At the DFT (r2SCAN) level, a sheet of ZrSn2Se5S shows a calculated band gap of 0.73 eV.

At the rev-vdW-DF2 level, BaClBr (P4/nmm) (remark: doubtful: it includes the strain energy of another functional's geometry) shows an E_f of -2.66 eV atom⁻¹.

According to vdW-DF2, the (11-20) surface of InGaSbAs (R3m) (6.5 Å film) has a valence band maximum below the vacuum level of 4.81 eV.

At the WC level, the (001) surface of manganese disulphide (Pa-3) (5.4 Å thick layer) shows a net magnetization of 1.00 μB per atom.

According to MACE-MPA-0+D3(BJ) (machine-learned potential), In3Ga3P2Sb4 (Cm) has a B0 of 54 GPa.

At the DFT-PBE level, the (010) surface of AgCuS2 (P2_1/c) (4.8 Å thick layer) shows a surface energy of 0.47 J/m².

At the optB88-vdW level, a (001)-oriented film of osmium diselenide (≈9 Å thick, Se → Te substitution at the outermost Se sites) shows a calculated Eg^dir of 0.270 eV.

At the DFT (r2SCAN) level, the (110) surface of In3AsP2 (P4mm) (11.3 Å thick layer) shows a DOS(EF) of 0.334 states/eV per atom.

According to DFT-PBEsol, the (11-20) surface of In2GaAl2As5 (R3m) (4.1 Å film) has a valence band maximum below the vacuum level of 5.37 eV.

At the PET-MAD-S 1.6 (machine-learned potential) level, the (11-20) surface of MgZnSSe (P3m1) (12.1 Å thick layer) shows a surface energy of 0.39 J/m².

At the PBE0@PBE level, a sheet of WMoS4 (Pmma) (4 layers) shows a calculated band gap of 2.15 eV. As measured, WMoS4 (alloy, P63/mmc) has an optical gap of 1.87 eV (1 layer, reflectance contrast at room temperature).

According to DFT (r2SCAN), the (100) surface of In3GaTe2Se2 (C2) (4.1 Å film) (remark: doubtful: the cells may differ in a second way, such as a distortion that only some of them made, so their differences needn't come from the stated change) has a calculated band gap of 1.67 eV.

According to PBE0, wurtzite indium(III) nitride (P6_3mc) has a calculated largest eigenvalue gap in the neighborhood of the Fermi level of 1.319 eV and a calculated electronic gap between occupied and empty levels of 1.319 eV. Experiment gives it a band gap of 0.7 eV (photoluminescence).

At the PET-OMat-S (machine-learned potential) level, neutral Va_{Mg} (site 2 of 3) in MgZnSe2 (P3m1) (36-atom supercell, referenced to the pure elements) shows an E_f of 4.40 eV.

According to DFT-PBE, a (110)-oriented film of aluminium phosphide (thickness ≈ 8 Å) has a valence band maximum below the vacuum level of 5.78 eV.

At the hybrid DFT (HSE06) level, the (001) surface of TiGe2O6 (C2) (11.7 Å thick layer) shows a calculated band gap of 5.85 eV.

According to optB86b-vdW, a two-dimensional structure of beta-gallium(II) selenide (thickness 1 layer) has a CBM depth below vacuum of 3.92 eV. When GaSe (phase not stated) is measured, the electron affinity is 3.35 eV.

At the DFT-PBE level, the (010) surface of Ba2LaTaO6 (C2/m) (9.2 Å thick layer) shows a mean nearest-neighbour (NN) spacing of 2.169 Å, a separation of the film's two opposite outermost atomic planes of 8.641 Å and a shortest nearest-neighbor distance of 1.885 Å.

According to DFT-PBE, the (010) surface of Ti2SO (Imm2) (9.2 Å thick layer) has an E_vac − EF of 3.60 eV.

According to revPBE+D3(BJ), O_{F} (4-fold site) in MgCdF4 (Cmmm) (+1.5% equibiaxial strain parallel to (010), a {110} plane of the underlying tetragonal lattice, O doping level 12.5%) has a net spin magnetization integrated over the cell of 1 μB and a maximum local spin moment of 0.905 μB.

At the rSCAN level, Cd5ZnSSe5 (Cm) (remark: doubtful: it includes the strain energy of another functional's geometry) shows an E_f of -0.76 eV atom⁻¹.

At the DFT-PBE level, Ga_{Ge} in In4SiGe3O14 (R-3m) (sublattice concentration 1/6) shows a lattice parameter a of 6.990 Å, a cell length c of 16.84 Å, a ⟨d⟩ from the doped site to its 6 NNs of 2.002 Å and a lattice volume change on a per-atom basis of 0.808 %.

At the MACE-MPA-0 (machine-learned potential) level, AlGaP2O8 (C2) shows a B0 of 16 GPa. When Al0.5Ga0.5PO4 (alloy, C2221) is measured, the bulk modulus is 19 GPa (synchrotron X-ray diffraction in a diamond anvil cell).

According to DFT-PBE, the (110) surface of NiAg (Pm-3m) (8.5 Å thick layer) has a N(E) within ~0.2 eV of EF of 1.396 states/eV per atom and a maximum local spin moment of 0.479 μB.

At the DFT-PBEsol level, the (11-20) surface of Cd2SSe (P3m1) (6.3 Å thick layer) shows a CBM depth below vacuum of 4.07 eV.

At the DFT (r2SCAN) level, the (110) surface of TiCrN2 (P4/mmm) (6.3 Å film) (remark: doubtful: it includes the strain energy of another functional's geometry) shows a surface energy of 1.32 J/m².

According to r2SCAN+SOC, GeSb2SeTe3 (R3m) (remark: doubtful: the gap is so narrow that the bands may be crossed or inverted) has a calculated band gap of 0.03 eV.

According to DFT-PBE, the (001) surface of GeSiO4 (P21) (14.3 Å film) has a mean nearest-neighbour (NN) spacing of 1.667 Å, a separation of the film's two opposite outermost atomic planes of 13.99 Å and a shortest nearest-neighbor distance of 1.634 Å.

According to SevenNet-0 (machine-learned potential), Ge_{Nb} in VNbSe4 (P-6m2) (sublattice concentration 1/4) (remark: doubtful: it includes the strain energy of another functional's geometry) has an energy of substitution of 2.41 eV.

According to DFT-PBEsol, the (100) surface of cobalt difluoride (P4_2/mnm) (9.2 Å thick layer) has a maximum local spin moment of 2.530 μB.

According to DFT (r2SCAN), W_{Nb} in HfTaNbC3 (I4mm) (sublattice concentration 1/5) has a N(E) within ~0.4 eV of EF of 0.304 states/eV per atom.

At the DFT-PBEsol level, the (001) surface of TaNi2 (I4/mmm) (11.7 Å film) shows a mean nearest-neighbour (NN) spacing of 2.548 Å, a separation of the film's two opposite outermost atomic planes of 10.27 Å and a shortest nearest-neighbor distance of 2.536 Å.